Nb2HfCN2 in I4/mmm
functional: r2SCAN meta-GGA
energy of formation: -1.2 eV per atom

Rb$_{2}$O$_{6}$IBr in No. 160
functional: rSCAN
remark: doubtful: it includes the strain energy of another functional's geometry
energy of formation: -0.9 eV per atom

GaAl$_{2}$P$_{2}$As in No. 156
functional: DFT (PBEsol)
energy of formation: -0.5 eV per atom

Y-Au-Ga compound YAuGa in No. 194
functional: DFT (PBEsol)
energy of formation: -0.9 eV per atom

La-Bi compound La$_{2}$Bi in No. 139
functional: DFT (PBEsol)
energy of formation: -0.8 eV per atom

WCSi in No. 107
functional: revPBE
energy of formation: 0.5 eV per atom

otavite (CdCO$_{3}$) in No. 167
functional: PBE+D3(BJ)
remark: doubtful: it includes the strain energy of another functional's geometry
energy of formation: -1.3 eV per atom
experiment: formation enthalpy -751 kJ/mol (298 K)

β-cristobalite SiO$_{2}$ in No. 122
functional: MACE-MPA-0 (machine-learned potential)
energy of formation: -3.0 eV per atom
experiment: SiO2 (α quartz, P3121): formation enthalpy -910 kJ/mol (298 K)

BAlSb$_{2}$ in No. 160
functional: DFT-LDA
energy of formation: 0.3 eV per atom

Al$_{3}$BN$_{2}$P$_{2}$ in No. 115
functional: DFT (PBEsol)
energy of formation: -0.8 eV per atom

zirconium hafnium carbide Zr$_{2}$HfC$_{3}$ in No. 139
functional: r2SCAN meta-GGA
remark: doubtful: it includes the strain energy of another functional's geometry
energy of formation: -1.1 eV per atom

Ba$_{2}$Mg$_{4}$Sb$_{3}$As in No. 8
functional: DFT (PBEsol)
energy of formation: -0.8 eV per atom

Au-Ag-Sn compound AuAg$_{2}$Sn in No. 187
functional: vdW-DF-cx
energy of formation: 0.1 eV per atom

cubic antiperovskite Ca$_{3}$NBi
functional: MS2
remark: doubtful: it includes the strain energy of another functional's geometry
energy of formation: -1.0 eV per atom

Sr-Ga compound SrGa$_{2}$ in No. 191
functional: r2SCAN+D3(BJ)-ATM
energy of formation: -0.6 eV per atom

Zr-W compound ZrW$_{2}$ in No. 227
functional: r2SCAN meta-GGA
energy of formation: -0.1 eV per atom

W-Mo compound W$_{3}$Mo in No. 131
functional: DFT (PBEsol)
energy of formation: 0.1 eV per atom

GaAlNAs in P3m1
functional: MACE-MPA-0 (machine-learned potential)
energy of formation: -0.3 eV per atom

CaCu5-type LaCu5 in P6/mmm
functional: DFT (PBEsol)
energy of formation: -0.1 eV per atom
experiment: formation enthalpy -75.7 kJ/mol (298 K)

InGaBN3 in Imm2
functional: PET-OMat-S (machine-learned potential)
energy of formation: -0.1 eV per atom

Ni-Pt-Cu compound NiPtCu$_{2}$ in No. 139
functional: optB88-vdW
energy of formation: -0.1 eV per atom

lead beryllium phosphide PbBe$_{2}$P$_{2}$ in No. 164
functional: optB88-vdW
energy of formation: -0.2 eV per atom

lithium aluminum silicide LiAlSi in No. 129
functional: r2SCAN meta-GGA
energy of formation: -0.2 eV per atom

GaB$_{2}$N$_{2}$P in No. 156
functional: DFT (PBEsol)
energy of formation: -0.5 eV per atom

lanthanum nickel phosphide LaNi$_{2}$P$_{2}$ in No. 139
functional: DFT-LDA
remark: doubtful: it includes the strain energy of another functional's geometry
energy of formation: -1.0 eV per atom

hafnium zirconium titanium nitride HfZrTiN$_{3}$ in No. 107
functional: vdW-DF-cx
remark: doubtful: it includes the strain energy of another functional's geometry
energy of formation: -2.2 eV per atom

NbMo2Al in P4/mmm
functional: SevenNet-0 (machine-learned potential)
remark: doubtful: it relaxed to a cell whose proportions differ from the given one's by over 8%
energy of formation: -0.2 eV per atom

CaSi2 in Fm-3m
functional: r2SCAN meta-GGA
energy of formation: 0.5 eV per atom
experiment: CaSi2 (R-3m): formation enthalpy -113 kJ/mol (give or take 0.017, at 298 K, from vapour pressures by Knudsen effusion)

Nb-W-Rh-Al compound NbWRhAl in No. 99
functional: PET-OMat-S (machine-learned potential)
energy of formation: -0.2 eV per atom

D022 TiAl3 in I4/mmm
functional: LAK
remark: doubtful: it includes the strain energy of another functional's geometry
energy of formation: -0.4 eV per atom
experiment: formation enthalpy -34 kcal/mol

La-Rh-Ga compound LaRhGa$_{3}$ in No. 107
functional: DFT (PBEsol)
energy of formation: -0.7 eV per atom

lead tin selenide Pb$_{2}$SnSe$_{3}$ in No. 139
functional: r2SCAN meta-GGA
energy of formation: -0.6 eV per atom